Simulation summary

Ce3 Hf1 Li3 S8 (R-3m, No. 166) by r2SCAN meta-GGA → per-atom electron population of the occupied Ce(5d) states 1.7, per-atom electron population of the occupied Ce(4f) states 1.2, barycentre of the filled part of the Ce 4f band referenced to the valence band edge Ev -0.33 eV, per-atom electron population of the occupied Hf(5d) states 2.5, per-atom electron population of the occupied S(3p) states 4.8, barycentre of the filled part of the S 3p band referenced to the valence band edge Ev -3.31 eV
Fe3 Li4 O16 Sb2 V3 (P1, No. 1) by r²SCAN+U → net spin moment 0.32 μ_B/atom
B2 Na1 O6 Rb3 (P-3m1, No. 164) by HSE06 hybrid DFT → computed smallest direct gap 1.96 eV
Co1 Ni3 Se6 (R3, No. 146) by r2SCAN meta-GGA → ρλ along the worst axis 27.9 ×10⁻¹⁶ Ω m², transport spin polarisation 2 %
Ti1 Y1 Zr1 (Pmmn, No. 59) by r2SCAN meta-GGA → density of states at the Fermi level 0.34 per eV per atom
YPtSi2 (Immm) by r2SCAN meta-GGA → mean atomic volume 18.0 Å3/atom
C9H10N4O (P-1, No. 2) by r²SCAN+rVV10 → mean atomic volume 9.3 Å3/atom; vs observed: volume 10.15 Å³/atom (293 K, diffraction)
B1 K2 O3 Tl1 (Pmmn, No. 59) by r2SCAN meta-GGA → CBM effective mass 0.76 m_e